Tl2CdInTe5 (Imm2) was studied in r²SCAN+rVV10, where its computed band gap equals 0.00 eV.

Within r²SCAN, Ca3N5 (I4/mmm) is found to have a computed band gap of 0.00 eV.

Within G0W0 with spin-orbit coupling, K2O2 (Cmce, #64) is found to have a computed band gap of 5.39 eV.

TlNdS2 (Fd-3m, #227) was studied in HSE06 (remark: 4f levels left out), where its computed band gap equals 1.91 eV.

BeAlB (F-43m) was studied in HSE06, where its computed band gap equals 0.24 eV.

LuCuSeS (P3m1, #156) was studied in HSE06, where its computed band gap equals 2.27 eV.

Within HSE06, TlCuTe (Pnma, #62) is found to have a computed band gap of 0.58 eV.

Nd2TiS5 (Pbam, #55) was studied in HSE06 (remark: 4f levels left out), where its computed band gap equals 0.35 eV.

KNaSiF6 (R3, #146) was studied in HSE06, where its computed band gap equals 9.49 eV.

Li7TlSe2 (I4/mmm, #139) was studied in PBE, where its computed band gap equals 0.00 eV.

wurtzite BeO (P63mc, #186) was studied in GW (G0W0@r²SCAN), where its computed band gap equals 11.18 eV. Experiment gives it a band gap of 10.59 eV (ground-state structure, not zinc-blende).

Si(OH)2F2 (P21/c, #14) was studied in HSE06, where its computed band gap equals 8.28 eV.

Within r²SCAN+rVV10, Mg4As2Se (Fd-3m, #227) is found to have a computed band gap of 0.91 eV.

Within HSE06, NaZnSb (P4/nmm, #129) is found to have a computed band gap of 0.07 eV.

L-SbOF was studied in HSE06, where its computed band gap equals 4.12 eV.

Within HSE06, wolframite-type MgWO4 (P2/c, #13) is found to have a computed band gap of 4.76 eV. Experimentally, it has a band gap of 4.06 eV (wolframite, monoclinic).

Ba5O4(O2) (Cm, #8) was studied in HSE06, where its computed band gap equals 3.45 eV.

PrMoC2 (Pnma, #62) was studied in r²SCAN (remark: 4f levels left out), where its computed band gap equals 0.00 eV.

KCa2ScO4 (Cmmm) was studied in r²SCAN+rVV10, where its computed band gap equals 3.86 eV.

KGeBr3 (Cc, #9) was studied in r²SCAN+rVV10, where its computed band gap equals 2.49 eV.

Within r²SCAN+rVV10, Ag3Hg2Ga3Se8 (P2, #3) is found to have a computed band gap of 0.95 eV.

Within HSE06, Ba3ZrTi2O9 (Cm, #8) is found to have a computed band gap of 3.70 eV.

Within r²SCAN, Si2S3 (P-31m, #162) is found to have a computed band gap of 3.07 eV.

Within DD-r²SCANH with spin-orbit coupling, CsInCl3 (Fm-3m) is found to have a computed band gap of 2.93 eV. Measurements on CsInCl3 (charge-ordered distorted double perovskite, I4/m) find an optical gap of 3.0 eV (300 K, optical absorbance).

Within DD-r²SCANH with spin-orbit coupling, beta-InSe (P63/mmc) is found to have a computed band gap of 1.50 eV. Experiment gives InSe (P63/mmc) a band gap of 1.27 eV (300 K, optical absorption).

Within an optimally tuned hybrid with spin-orbit coupling, Ga3Ge4P3 (Imm2, #44) is found to have a computed band gap of 1.31 eV.

Li2ZnSn (F-43m, #216) was studied in r²SCAN, where its computed band gap equals 0.00 eV.

Within DD-r²SCANH with spin-orbit coupling, Zn2(NH2)F3 (Pnma, #62) is found to have a computed band gap of 6.24 eV.

Cr2SeS2 (C2/m, #12) was studied in HSE06, where its computed band gap equals 0.51 eV.

Pb2Sb2Te5 (P-3m1, #164) was studied in HSE06, where its computed band gap equals 0.69 eV.

BaInBi (P-3m1) was studied in HSE06, where its computed band gap equals 0.00 eV.

ZnGeTe5 (I-4, #82) was studied in DD-r²SCANH with spin-orbit coupling, where its computed band gap equals 1.00 eV.